Computed values

| crystal | symmetry | system | method | remark | maximum zone-center phonon frequency (no LO-TO splitting) [cm-1] | measured |
|---|---|---|---|---|---|---|
| Li2In2TeSe3 | C2 | - | DFT-PBEsol | without LO-TO splitting | 346 | - |
| Ga₃AlAsN₃ | Pm, #6 | - | DFT-PBEsol | without LO-TO splitting | 595 | - |
| ScInS₂ | P6₃/mmc, #194 | (0001) in-plane biaxial strain of -3% | PET-OMAD-S (machine-learned potential) | without LO-TO splitting | 369 | - |
| SrCa2Cu | P4mm | - | PET-OMat-S (machine-learned potential) | without LO-TO splitting | 154 | - |
| Heusler MnCo₂Sn | - | (001) in-plane biaxial strain of -3% | DFT-r2SCAN | without LO-TO splitting | 263 | - |
| IrPt₃Rh₄ | R-3m, #166 | at a pressure of 4.5 GPa | PET-OMat-S (machine-learned potential) | without LO-TO splitting | 231 | - |
| ordered In₀.₆Ga₀.₄As | R3m, #160 | (0001) in-plane biaxial strain of +1.5% | SevenNet-l3i5 (machine-learned potential) | without LO-TO splitting | 223 | unstrained In0.6Ga0.4As (alloy, F-43m): highest zone-centre phonon = 255 cm⁻¹ (far-infrared reflectivity) |
| Cd₂Zn₃S₂Te₃ | R3m, #160 | (0001) in-plane biaxial strain of +2.4% | Stillinger-Weber (force field) | without LO-TO splitting | 408 | - |
| CrRh | P4/mmm, #123 | - | DFT-r2SCAN | without LO-TO splitting | 203 | - |
| Zr₈Pd | I4/mmm, #139 | - | MACE-MPA-0 (machine-learned potential) | without LO-TO splitting | 153 | - |
| δ′-NbN | - | -0.8% [0001] uniaxial strain | DFT (LDA) | without LO-TO splitting | 686 | - |
| Rb₂SrO₂ | P-3m1, #164 | - | PBEsol+D3 | doubtful: it relaxed to a cell whose proportions differ from the given one's by over 8%; without LO-TO splitting | 392 | - |